Calculated properties

Within GW (G₀W₀@PBE), rock-salt CaTe (space group Fm-3m, no. 225) (under biaxial strain of -2.4% in the (001) plane) is found to have a calculated band gap of 2.58 eV. When unstrained CaTe (Fm-3m) is measured, the optical gap is 4.1 eV.
Within r²SCAN+rVV10, NbAlPb$_{2}$O$_{6}$ (space group Fm-3m, no. 225) (sheared by +2.4% between the [001] and [110] axes) is found to have a calculated band gap of 2.81 eV.